Simulation summary

- Ca-Mg compound Ca4Mg (space group I4/m, #87), (110) surface, 6.8 Å slab: DFT (r2SCAN) surface energy γ 0.53 J m⁻²
- LaH6P3O12 (space group P3, #143): DFT (r2SCAN) theoretical largest energy gap near the Fermi level 5.837 eV, theoretical energy separation between the highest filled and lowest empty states 5.837 eV
- NbMnFeAl (space group F-43m): PBEsol+DMFT max. long-lived d moment (PM state) 0.781 Bohr magnetons, highest instantaneous on-site magnetic moment of the d electrons 1.998 Bohr magnetons, quasiparticle mass renormalisation 1.619
- CuP2 (space group P21/c), neutral H interstitial, 24-atom cell, Cu-rich: DFT-LDA defect formation energy 1.04 eV
- ordered TaW0.8Mo0.2 (space group P4/mmm, #123), (101) surface, 12.6 Å slab: DFT (r2SCAN) E_vac − EF 4.00 eV
- Zr2GaN (space group R-3m): WC theoretical E_gap 0.00 eV
- Nb2PtAl3 (space group R-3m): DFT (PBEsol) volume 15.5 Å^3/atom
- Zr-Mo-Ga compound Zr4MoGa3 (space group I4/mcm, #140): DFT (PBEsol) electronic density of states near the Fermi level (within about 0.4 eV) 0.906 states/eV per atom, Hill shear modulus 52.72 GPa, VRH Young's modulus 140.0 GPa, single-crystal elastic constant C11 228.3 GPa, single-crystal elastic constant C12 103.4 GPa, single-crystal elastic constant C13 84.93 GPa
- molybdenum ruthenium silicide (MoRu3Si2) (space group P4/mmm, #123): DFT (r2SCAN) volume 13.1 Å^3/atom
- Mg-Pd-In compound Mg2Pd2In3 (space group C2/m, #12): MACE-MPA-0 (machine-learned potential) bulk elastic modulus 64 GPa
- Ba-Sr-Pd compound BaSr3Pd (space group I4mm, #107), (100) surface, 12.1 Å slab: DFT (r2SCAN) average nearest-neighbor distance ⟨dNN⟩ 3.009 Å, distance between the top and bottom atomic planes of the slab 9.657 Å, closest atom–atom distance 2.969 Å
- Zr4AgZn (space group P4/mmm), (110) surface, 4.6 Å film: DFT (r2SCAN) average nearest-neighbor distance ⟨dNN⟩ 2.847 Å, distance between the top and bottom atomic planes of the slab 3.081 Å, closest atom–atom distance 2.845 Å
- zinc-blende magnesium sulfide: DFT (PBEsol) bulk elastic modulus 58 GPa; vs expt.: MgS (Fm-3m): bulk modulus = 78.9 GPa (powder, high-pressure equation of state)
- KRbReBr6 (space group F-43m): PET-OMat-S (machine-learned potential) (remark: not the ground state) volume 34.5 Å^3/atom
- Sc-Zr-Bi compound ScZrBi (space group I4/mmm, #139), neutral Bi vacancy, pure-element reservoirs, 30-atom supercell: hybrid DFT (HSE06) (remark: doubtful: it includes the strain energy of another functional's geometry) defect formation energy 4.14 eV
- NbNiSi2 (space group P4/nmm), (100) surface, 7.1 Å film: DFT (PBEsol) E_vac − EF 4.67 eV
- Mg2ScWO6 (space group R3), Li substituting for Mg (site 2 of 2), 1 in 8: r2SCAN+D3(BJ)-ATM+SOC (remark: doubtful: it includes the strain energy of another functional's geometry) substitution energy -0.02 eV
- tantalum molybdenum nitride (Ta5MoN6) (space group P31m, #157): DFT (r2SCAN) a-axis lattice constant 5.192 Å, cell parameter along the c axis 5.791 Å
- Rb3NiO2 (space group P42/mnm): DFT (r2SCAN) largest on-site spin moment 0.847 Bohr magnetons
- BiAsSe (space group Pnma, #62), Te on the As site, 1 out of 8: r2SCAN+SOC (remark: doubtful: it includes the strain energy of another functional's geometry) substitution energy 0.02 eV
- Co-Cu-In compound CoCuIn2 (space group P4/mmm, #123), Zn on the Cu site, 1 out of 8: DFT (PBEsol) substitution energy 0.39 eV
- Ta3AlC2 (space group P63/mmc), In substituting for Ta (3-fold site), 1 in 24: DFT (r2SCAN) electronic density of states near the Fermi level (within about 0.4 eV) 0.238 states/eV per atom
- ZrTa2AlC2 (space group P63/mmc), Hf substituting for Zr, 1 in 8: PET-OMat-S (machine-learned potential) substitution energy -0.10 eV
- lanthanum tin selenide (La2SnSe5) (space group Pbam, #55), (100) surface, 12.1 Å slab: DFT (r2SCAN) electronic density of states near the Fermi level (within about 0.2 eV) 0.105 states/eV per atom